tetragonal TiZrPb2O6 in #99
functional: PBE
low-frequency dielectric constant: 78.7
experimental value: PbZr0.5Ti0.5O3 (tetragonal perovskite, mainly c-axis oriented, slight rhombohedral content, P4mm): static permittivity 250 (film, along c, 300 K, LCR meter)

cubic FePt in #221, constrained to the NiFe lattice
functional: LDA
mean density of states in a window of roughly ±0.2 eV centred on EF: 1.385 states/eV per atom
average vF: 3.969 10⁵ m/s
spin polarisation in the vicinity of the Fermi level: -33.41 %
largest local spin magnetic moment μ_spin: 1.857 μ_B
experimental value: unstrained FePt (chemically ordered): ordered moment 2.8 μB (for Fe, neutron diffraction)

rock-salt KCl in #225, under 4 GPa pressure
functional: PBE
cell volume per atom: 27.5 Å3/atom
experimental value: KCl (Fm-3m) at ambient pressure: volume 31.15 Å³/atom (diffraction)

cubic VTiLa2S6 in #225
functional: PBE
mean density of states in a window of roughly ±0.2 eV centred on EF: 0.427 states/eV per atom
spin polarisation in the vicinity of the Fermi level: 24.83 %
largest local spin magnetic moment μ_spin: 1.694 μ_B

tetragonal ZrCo2Si2 in #139
functional: PBEsol
mean density of states in a window of roughly ±0.2 eV centred on EF: 0.498 states/eV per atom

orthorhombic Al4NSb3 in #38
functional: PET-OMat-S (machine-learned potential)
cell volume per atom: 24.0 Å3/atom

trigonal Ga7InSe7S in #156
functional: SevenNet-0+D3(BJ) (machine-learned potential)
cell volume per atom: 25.0 Å3/atom

MnCr2Te4 in C2/m
functional: MACE-MPA-0 (machine-learned potential)
E_form: -0.23 eV per atom